Calculated properties

Compound & Symmetry & Theory & Remark & Result & measured \\
\hline
P6422 TaSi2(10-10) on F-43m ZnS(110) & - & r²SCAN+rVV10 & - & minimum interfacial distance 2.36 Å; potential step due to the interface dipole -0.983 eV & - \\
tetragonal PbClF(001)/cubic PbS(100) stack & - & r²SCAN+rVV10 & - & ideal work of separation (W$_{sep}$) 0.454 J/m2; minimum interfacial distance 2.96 Å; potential step due to the interface dipole 0.444 eV & - \\
hexagonal zirconium(II) oxide & P-62m & r2SCAN & - & shear modulus of elasticity 127 GPa; Young's modulus 317 GPa & - \\
Fm-3m Pd(100) on Fd-3m Si(100) & - & r²SCAN+rVV10 & - & minimum interfacial distance 2.36 Å; potential step due to the interface dipole 0.0141 eV & - \\
film of tetragonal RbAlF$_{4}$(001) on orthorhombic GeAsSe(001) & - & r²SCAN+rVV10 with HSE06 band edges & - & VBO (RbAlF$_{4}$ relative to GeAsSe) -1.45 eV; CBO (RbAlF$_{4}$ relative to GeAsSe) 5.94 eV & - \\
cubic KF(100)/orthorhombic LaBO$_{3}$(101) stack & - & r²SCAN+rVV10 & - & ideal work of separation (W$_{sep}$) 0.749 J/m2; minimum interfacial distance 2.44 Å; potential step due to the interface dipole -1.18 eV & - \\
tetragonal TeO$_{2}$(110)/cubic CaF$_{2}$(111) stack & - & r²SCAN+rVV10 & - & ideal work of separation (W$_{sep}$) 0.351 J/m2; minimum interfacial distance 2.41 Å; potential step due to the interface dipole -0.700 eV & - \\
P63/mmc Ho(0001) on Fm-3m BaSe(100) & - & r²SCAN+rVV10 & - & minimum interfacial distance 2.89 Å; potential step due to the interface dipole 1.23 eV & - \\
orthorhombic BeZnGa$_{4}$SnGeP$_{8}$ & Pmn2$_{1}$ & r2SCAN & - & atomic volume 20.1 Å³/atom & - \\
cubic Ba$_{2}$PbTiO$_{6}$ & Fm-3m & HSE06 & - & calculated E$_{gap}$ 2.95 eV & - \\
rhombohedral yttrium orthoscandate & R3c & DD-RSH-CAM with spin-orbit coupling & - & calculated E$_{g}$^dir − E$_{g}$ (DD-RSH-CAM) 0.00 eV & - \\
Fm-3m CaS(100) on C2/m As2Te3(100) & - & r²SCAN+rVV10 & - & ideal work of separation (W$_{sep}$) 0.268 J/m2; minimum interfacial distance 3.18 Å; potential step due to the interface dipole -0.105 eV & - \\
Pm-3m VRh3(110) on F-43m ZnS(110) & - & r²SCAN+rVV10 & - & minimum interfacial distance 2.35 Å; potential step due to the interface dipole -0.799 eV & - \\
Pna21 ZnCl2(010) on Fm-3m KCl(100) & - & r²SCAN+rVV10 & - & ideal work of separation (W$_{sep}$) 0.405 J/m2; minimum interfacial distance 2.40 Å; potential step due to the interface dipole 2.71 eV & - \\
film of cubic Li$_{2}$Te(110) on cubic Li$_{2}$S(110), fit 4 & - & r²SCAN+rVV10 with HSE06 band edges & - & VBO (Li$_{2}$Te relative to Li$_{2}$S) 0.902 eV; CBO (Li$_{2}$Te relative to Li$_{2}$S) -0.503 eV & - \\
tetragonal In(001)/4H SiC(11-20) stack & - & r²SCAN+rVV10 & - & minimum interfacial distance 2.24 Å; potential step due to the interface dipole -0.913 eV & - \\
Sb(0001) on β-gallia-type Ga$_{2}$O$_{3}$(100) & - & r²SCAN+rVV10 with HSE06 band edges & - & n-type Schottky barrier 0.707 eV & - \\
rhombohedral Sc$_{2}$B$_{2}$O & R-3m & r2SCAN & - & calculated E$_{gap}$ 0.00 eV & - \\
alpha-tungsten monoboride & I4$_{1}$/amd & r2SCAN & - & compression modulus 362 GPa & bulk modulus = 381 GPa (powder, radial X-ray diffraction in a diamond anvil cell to 36 GPa) \\
cubic Ca(100)/cubic ScPt$_{3}$(100) stack & - & r²SCAN+rVV10 & - & ideal work of separation (W$_{sep}$) 3.25 J/m2; minimum interfacial distance 2.86 Å; interfacial contact potential -2.42 eV & - \\
P63/mmc Ta2GaC(0001) on P42/mnm MgF2(101) & - & r²SCAN+rVV10 with HSE06 band edges & this method failed a lab check: a barrier's change between two metals on one substrate & n-type Schottky barrier 3.09 eV; p-type Schottky barrier 6.54 eV & - \\
film of hexagonal CdS(10-10) on monoclinic HfO$_{2}$(11-1) & - & r²SCAN+rVV10 with HSE06 band edges & - & VBO (CdS relative to HfO$_{2}$) 1.89 eV; CBO (CdS relative to HfO$_{2}$) -1.59 eV & - \\
ScTi3V4W4B8C4 & Pmm2 & r2SCAN & - & ΔH$_{f}$ -0.75 eV/atom & - \\
Sb2Te3 on MoS2 & - & r²SCAN+rVV10 with HSE06 band edges & this method failed a lab check: barrier for holes & VBO (MoS$_{2}$ relative to Sb$_{2}$Te$_{3}$) -0.976 eV & - \\
cubic BAs(110) covered by cubic VH$_{2}$(110) & - & r²SCAN+rVV10 with HSE06 band edges & this method failed a lab check: a barrier's change between two metals on one substrate & n-type Schottky barrier 1.37 eV; p-type Schottky barrier 0.383 eV & - \\
I4/mmm In(101) on P63/mmc InGaO3(0001) & - & r²SCAN+rVV10 with HSE06 band edges & this method failed a lab check: a barrier's change between two metals on one substrate & n-type Schottky barrier 0.511 eV; p-type Schottky barrier 2.79 eV & - \\
WS2 on WSe2 & - & r²SCAN+rVV10 with HSE06 band edges & this method failed a lab check: barrier for holes & VBO (WSe$_{2}$ relative to WS$_{2}$) 0.603 eV & - \\
orthorhombic beryllium silicon nitride & - & HSE06 & - & calculated E$_{gap}$ 6.50 eV & - \\
monoclinic HfZrO$_{4}$(10-2) [ferroelectric hafnia (210)]/hexagonal ZnO(11-20) stack & - & r²SCAN+rVV10 & - & ideal work of separation (W$_{sep}$) 1.55 J/m2; minimum interfacial distance 1.97 Å; potential step due to the interface dipole 0.336 eV & - \\
tetragonal V$_{3}$B$_{2}$(201)/orthorhombic CaSnO$_{3}$(001) stack & - & r²SCAN+rVV10 & this method failed a lab check: work of separation & ideal work of separation (W$_{sep}$) 3.30 J/m2 & - \\
monoclinic Zn$_{3}$Mo$_{2}$O$_{9}$(10-2) covered by cubic V$_{3}$Sn(100) & - & r²SCAN+rVV10 with HSE06 band edges & this method failed a lab check: a barrier's change between two metals on one substrate & n-type Schottky barrier 1.11 eV; p-type Schottky barrier 3.29 eV & - \\
HfTa2B2 & P4/mbm & r2SCAN & - & mass density 14.28 g/cm^3; energy relative to competing phases 130 meV per atom; cohesion energy 7.51 eV/atom; density of states at the Fermi level 0.47 per eV per atom & - \\